Formula & Space group & Case & Method & V/N [Å3/atom] & measured \\
\hline
BaSrZnTeO$_{6}$ & Cm & - & BLYP & 14.1 & - \\
Nb$_{2}$Ru & I4/mmm & - & HSE06 hybrid DFT & 16.3 & - \\
Sn$_{2}$TeSe$_{5}$S & Cm & - & DFT-LDA & 24.8 & - \\
NaCsTa2S4 & P-3m1 & - & r2SCAN meta-GGA & 20.0 & - \\
Ta$_{3}$Ni & Pm$\bar{3}$n & - & DFT-LDA & 15.7 & - \\
chalcopyrite CuInTe$_{2}$ & - & under uniaxial strain of -2% in the [100] direction & DFT (PBEsol) & 29.4 & unstrained CuInTe2 (I-42d): volume 29.33 Å³/atom (diffraction) \\
Ge$_{2}$Bi$_{2}$S$_{5}$ & P$\bar{3}$m1 & - & r2SCAN+rVV10 & 23.2 & - \\
ZrVBr6 & P-31m & at 4.5 GPa & HSE06+D3(BJ) & 24.5 & - \\
CaNiPt2Al2 & Cmmm & - & r2SCAN meta-GGA & 16.6 & - \\
Sr$_{3}$Mg$_{3}$N$_{2}$Sb$_{2}$ & Fmmm & - & PET-OMat-S+D3(BJ) (machine-learned potential) & 21.7 & - \\
Cd3Ag & Cmmm & - & r2SCAN+SOC & 19.9 & - \\
AgInGeSe$_{4}$ & I$\bar{4}$ & under uniaxial strain of +1.5% in the [001] direction & r2SCAN meta-GGA & 26.8 & - \\
ScRuNiSn & F-43m & - & DFT (PBEsol) & 15.4 & - \\
Hf$_{2}$CoPtGe$_{2}$ & P3m1 & - & HSE06 hybrid DFT & 16.4 & - \\
Ag$_{2}$PbO$_{2}$ & C2/c & biaxial ε$_{∥}$ = -1.2%, (010) plane & r2SCAN+rVV10 & 17.0 & unstrained Ag2PbO2 (C2/c): volume 17.34 Å³/atom (diffraction) \\
SrMgZn$_{2}$Ge$_{2}$ & P$\bar{3}$m1 & biaxial ε$_{∥}$ = -2.4%, (0001) plane & HSE06 hybrid DFT & 20.5 & - \\
Zr4BN3 & Pm-3m & - & r2SCAN meta-GGA & 12.6 & - \\
Bi$_{2}$O$_{2}$Se & I4/mmm & biaxial ε$_{∥}$ = +1.5%, (110) plane & B1WC & 18.4 & unstrained Bi2O2Se (I4/mmm): volume 18.49 Å³/atom (diffraction) \\
ordered Cd$_{0.75}$Zn$_{0.25}$Se$_{0.75}$Te$_{0.25}$ & Cm & pressurized to 1.5 GPa & HSE06 hybrid DFT & 28.1 & - \\
AgInGe$_{2}$O$_{6}$ & R3 & - & r2SCAN+rVV10 & 10.4 & - \\
VIrPb & F-43m & - & PET-OMat-S (machine-learned potential) & 19.8 & - \\
ordered Sn$_{0.25}$Si$_{0.75}$ & P$\bar{6}$m2 & - & HSE06 hybrid DFT & 23.4 & - \\
Ba2LaTaO6 & R-3 & +2.4% uniaxial strain along [1-100] & HSE06 hybrid DFT & 16.2 & - \\
In$_{2}$Ga$_{2}$BAs$_{5}$ & I$\bar{4}$m2 & under uniaxial strain of +1.5% in the [110] direction & GFN1-xTB (tight binding) & 22.5 & - \\